DFT results

Q: What does GGA-PBEsol give for Zn4S3O (space group Cm)?
A: The computed electronic band gap is 0.69 eV.

Q: What does GGA-PBEsol give for ordered GeS0.25Se0.25Te0.5 (space group Pm, no. 6)?
A: The hole conductivity effective mass (directional harmonic mean) is 0.220 m₀.

Q: What does HSE06@PBE give for InAlSb2 (space group P3m1) (+0.75% uniaxial strain along [11-20])?
A: The computed electronic band gap is 0.95 eV.

Q: What does r²SCAN give for ordered Mg0.2Zn0.8O (space group R-3m, no. 166)?
A: The lattice parameter a is 3.014 Å, the cell length c is 36.88 Å, the calculated density is 6.279 g/cc, the average nearest-neighbor distance is 2.125 Å, the smallest first-neighbour distance of zinc is 2.135 Å and the largest Zn–ligand distance in the first coordination shell is 2.145 Å.

Q: What does GFN1-xTB (tight binding) give for ordered Ge0.5Si2.5N4 (space group Pm, no. 6) ((010) in-plane biaxial strain of +1.6%)?
A: The average volume per atom is 11.8 Å3/atom.

Task: estimate the CHGNet 0.3.0 (machine-learned potential) result for Hf3ZrO8 (space group P-42m) (+2.4% biaxial strain in the (001) plane, other dimensions held).
Answer: strain-induced change in total energy 22.29 meV per atom and half-trace of the in-plane stress tensor (compression negative) 12.07 GPa

Task: estimate the GGA-PBEsol result for double perovskite Ba2ScTaO6.
Answer: computed electronic band gap 3.11 eV
Experiment gives it a band gap of 4.66 eV (powder, diffuse reflectance).

Task: estimate the LDA result for a two-dimensional structure of TiSSe.
Answer: mean density of states in a window of roughly ±0.2 eV centred on EF 0.244 states/eV per atom

Task: estimate the EAM (force field) result for TaAl5 (space group R-3c, no. 167) (ε_[0001] = +0.75%, uniaxial) (remark: doubtful: it relaxed to a cell whose proportions differ from the given one's by over 8%).
Answer: average volume per atom 16.9 Å3/atom

Task: estimate the PET-MAD-S 1.6 (machine-learned potential) result for ordered GaP0.375As0.25Sb0.375 (space group P3m1, no. 156).
Answer: E_form -0.32 eV/atom

Task: estimate the r²SCAN result for β-tin(IV) nitride (remark: doubtful: the gap is so narrow that the bands may be inverted).
Answer: hole conductivity effective mass (directional harmonic mean) 2.660 m₀

Q: What does GGA-PBE give for Rb2Sn2O3 (space group R-3m, no. 166)?
A: The average electron effective mass is 0.33 m₀.

Task: estimate the GGA-PBEsol result for ordered Cd0.5Zn0.5TiO3 (space group R3, no. 146) ((0001) in-plane biaxial strain of +0.5%).
Answer: average electron effective mass 2.84 m₀

Task: estimate the MACE-MPA-0 (machine-learned potential) result for ordered Sn0.75Si0.25O2 (space group Immm, no. 71).
Answer: lowest optical phonon frequency at Γ (imaginary shown as negative) 102.7 1/cm

Q: What does GGA-PBE give for rock salt strontium sulphide (space group Fm-3m, no. 225)?
A: The average volume per atom is 28.0 Å3/atom.
When it is measured, the volume is 27.27 Å³/atom (diffraction).

Q: What does r²SCAN give for titanium(III) oxide chloride (space group Pmmn, no. 59)?
A: The mean density of states in a window of roughly ±0.2 eV centred on EF is 0.518 states/eV per atom.

Q: What does GGA-PBEsol give for rock-salt BaS (space group Fm-3m) (-1% uniaxial strain along [001])?
A: The lowest optical phonon frequency at Γ (imaginary shown as negative) is 142.8 1/cm and the ⟨ε∞⟩ is 5.024.
Measurements on unstrained BaS (rock-salt, Fm-3m) find an electronic permittivity of 4.64.

Q: What does optB88-vdW give for copper?
A: The c44 is 72.62 GPa.
Experiment gives Cu (Fm-3m) a C44 of 75.4 GPa (single crystal, 298 K, adiabatic).

Q: What does vdW-DF-C09 give for BaSnP2O8 (space group C2/m, no. 12)?
A: The average volume per atom is 13.7 Å3/atom.
In the lab, BaSnP2O8 (C2/m) shows a volume of 14.13 Å³/atom (293 K, diffraction).

Task: estimate the GGA-PBEsol result for NaAuTe (space group Cmcm, no. 63) (constrained to the CuAuTe lattice).
Answer: computed electronic band gap 0.00 eV

Task: estimate the LAK result for ScPb2NbO6 (space group Amm2) (-1% biaxial strain in the (001) plane).
Answer: strain-induced change in total energy 2.667 meV per atom and half-trace of the in-plane stress tensor (compression negative) -2.684 GPa

Q: What does LDA give for IrSn2 (space group Fm-3m)?
A: The average volume per atom is 20.7 Å3/atom.
In experiments on it, the volume is 21.22 Å³/atom (diffraction).

Q: What does r²SCAN give for ordered Ge0.75Sn0.25 (space group P-6m2, no. 187)?
A: The E_form is 0.07 eV/atom.

Q: What does GGA-PBEsol give for K2Zn6O7 (space group P42/mnm) (remark: doubtful)?
A: The hole conductivity effective mass (directional harmonic mean) is 1.073 m₀.